DFT results

B2NP [R3m], +1.5% biaxial strain in the (0001) plane, other dimensions held
functional: PBEsol
strain energy E_s: 6.345 meV atom⁻¹
mean in-plane stress (negative in compression): 7.656 GPa

HfRuFe4 [F-43m]
functional: AM05
remark: doubtful: it includes the strain energy of another functional's geometry
ΔE_f: -0.1 eV/atom

OsYNaH6 [F-43m, no. 216], at 8 GPa
functional: PBEsol
lowest optical phonon frequency at Γ (imaginary shown as negative): 187.1 cm⁻¹

ordered Hg0.75Cd0.25S0.5Se0.5 [Cmm2, no. 35]
functional: HSE06
electron band mass: 0.04 m₀

MgPb3S3Se [R3m, no. 160]
functional: r2SCAN
lowest optical phonon frequency at Γ (imaginary shown as negative): 37.44 cm⁻¹

GaS [R-3m, no. 166], -1% uniaxial strain along [0001]
functional: LDA
volume: 21 Å³/atom
experiment: unstrained GaS (P63/mmc): volume 21.57 Å³/atom (diffraction)

W2NbZrN4 [Pmm2, no. 25]
functional: r2SCAN
volume: 11 Å³/atom

anatase-type TaNO, +1.5% biaxial strain in the (001) plane
functional: r2SCAN
remark: doubtful: two programs disagree under PBEsol
refractive index difference n_e − n_o: -0.073